Simulation summary

HSE06 predicts that Ti₃C₂Si MAX phase has a theoretical energy band gap of 0.00 eV. In the lab, it shows a band gap of 0 eV (a metal, no gap).

SevenNet-0 (machine-learned potential) gives Mn₄HgO₅ [I4/m] a second-order elastic constant C44 of 54.73 GPa, a VRH Poisson's ratio of 0.352, a polycrystalline longitudinal sound velocity of 5.159 km s⁻¹, an isotropic aggregate VS of 2.462 km s⁻¹ and a Debye temperature derived from elastic moduli of 357.2 K.

SevenNet-l3i5 (machine-learned potential) predicts that MgHgS₂ [Pmc2₁] has an average volume per atom of 25.1 A^3/atom.

HSE06+D3(BJ) gives C22H12N2O2S [P-1] (at 1 GPa) a theoretical direct gap Eg,dir of 1.393 eV.

PBEsol predicts that Sc₄GaSeS₂ [P2/m] (remark: without LO-TO splitting) has an ω_max(Γ) of 319 cm⁻¹.

r2SCAN predicts that LuZr4In [Cmmm] has an electronic DOS in a window of about ±0.2 eV centered on the Fermi energy of 1.003 states/eV per atom.

HSE06@PBE predicts that Ba₂MgB₂O₆ [R-3m] has a theoretical direct gap Eg,dir of 6.656 eV.

PBEsol+DMFT predicts that PdPtFe₆ [P-6m2] has a largest lasting magnetic moment of any d shell in the paramagnetic regime of 2.394 μ_B and a largest instantaneous d-shell magnetic moment of 2.700 μ_B.

HSE06 gives Y₃Co₃Sn [Cmcm] (remark: doubtful: the cell isn't fully relaxed) a formation energy from the elements of -0.35 eV/atom.

PBEsol+D3 predicts that BaSr₄O₅ [C2/m] (remark: doubtful) has a me* of 0.50 m0.

MACE-MPA-0 (machine-learned potential) gives CdSnZn2O4 [Pmm2] (remark: doubtful: it relaxed to a cell whose proportions differ from the given one's by over 8%; without LO-TO splitting) an ω_max(Γ) of 585 cm⁻¹.

PBEsol predicts that Y₂PdMn₃Al₄ [P-4m2] has a bulk modulus K of 86 GPa.

r2SCAN predicts that BaCuO₆I [P-31m] has an average volume per atom of 15.5 A^3/atom.

HSE06 gives PtPdAgGa [P4mm] an electronic DOS in a window of about ±0.2 eV centered on the Fermi energy of 0.215 states/eV per atom, a mean Fermi velocity ⟨vF⟩ of 10.78 10⁵ m/s, a Hill shear modulus of 52.56 GPa, a Young's modulus E in the Hill approximation of 141.1 GPa, a second-order elastic constant C11 of 234.0 GPa and a second-order elastic constant C12 of 99.40 GPa.

LMBJ gives SrAgTeI [P4/nmm] a direction-averaged hole mass mh (harmonic mean) of 1.366 m0.

PBEsol predicts that ScFeC2 [Amm2] (+1.6% biaxial strain in the (001) plane, other dimensions held) has a mean nearest-neighbour (NN) spacing of 1.785 Å, a minimum first-shell coordination distance d_min of Sc of 2.447 Å and a maximum first-shell bond length around scandium of 2.858 Å.

MACE-MPA-0 (machine-learned potential) gives La₆As₃PSe₂ [C2/m] a lowest Γ-point phonon frequency excluding acoustic modes (imaginary reported as negative) of 61.07 cm⁻¹.

HSE06 predicts that BaHgSn [P6₃/mmc] (remark: doubtful) has an electronic DOS in a window of about ±0.2 eV centered on the Fermi energy of 0.038 states/eV per atom.

LDA gives C2H8N2 [P21/c] (at 4 GPa) (remark: doubtful) a direction-averaged hole mass mh (harmonic mean) of 0.994 m0.

PET-OMat-S+D3(BJ) (machine-learned potential) gives Bi₂Sb₄SeTe₈ [P3m1] an average volume per atom of 31.9 A^3/atom.

GFN1-xTB (tight binding) predicts that Ga₃InAs₄ [P3m1] has an average volume per atom of 24.3 A^3/atom.

HSE06 gives CdSeO₄ [Cmcm] a theoretical direct gap Eg,dir of 4.263 eV.

rVV10 predicts that C₃₀H₁₂O₄ [P-1] (at 2 GPa) has an average volume per atom of 8.7 A^3/atom. Experiment gives C30H12O4 (P-1) at ambient pressure a volume of 9.64 Å³/atom (100 K, diffraction).

mBEEF predicts that Sc₅Co₄In [P4/mmm] (remark: doubtful) has an electronic DOS in a window of about ±0.2 eV centered on the Fermi energy of 0.388 states/eV per atom and a spin polarization near EF of 12.71 %.

r2SCAN+rVV10 predicts that Li₂BaSiO₄ [I-42m] (-2% biaxial strain in the (100) plane) (remark: doubtful) has a direction-averaged hole mass mh (harmonic mean) of 1.178 m0.

r2SCAN gives Sr₂Pd₂Ag [C2/c] (remark: without LO-TO splitting) an ω_max(Γ) of 162 cm⁻¹.

r2SCAN+rVV10 gives Li2MoTe4 [I-42m] (at 3 GPa) a volume change of -13.69 %.

r2SCAN predicts that NiV₂Se₆ [C2/m] has an electronic DOS in a window of about ±0.2 eV centered on the Fermi energy of 0.289 states/eV per atom.

HSE06 gives GeSiO₄ [C2] a theoretical energy band gap of 6.29 eV.

PET-OMat-S (machine-learned potential) predicts that CoAl₈ [I4/mmm] (remark: doubtful: the cell is unstable against strain in DFT) has a bulk modulus K of 94 GPa.

MEAM (force field) predicts that Fe₇Cr₆ [R-3m] (-1% biaxial strain in the (0001) plane) has a ΔE vs. the undeformed cell of 2.472 meV atom⁻¹ and an average in-plane stress (σxx + σyy)/2 (tensile > 0) of -3.290 GPa.

r2SCAN predicts that GaAlBAs₃ [Cm] has a formation energy from the elements of -0.27 eV/atom.